Computed values

We ran rSCAN on delafossite AgRhO2 (remark: doubtful) and found that its harmonic average of the effective mass of holes over crystal directions is 2.231 m₀.
When RbAgBr2 in No. 123 is calculated with PBEsol, the elastic Debye temperature θD is 145.1 K.
We ran SevenNet-l3i5 (machine-learned potential) on PtCu3 in Pm-3m (-0.75% biaxial strain in the (111) plane) (remark: without LO-TO splitting) and found that its ω_max(Γ) is 231 cm-1.
Measurements on Zr (P63/mmc) find a volume of 23.28 Å³/atom (diffraction). We ran r2SCAN on hcp zirconium and found that its average volume per atom is 23.5 Å³/atom.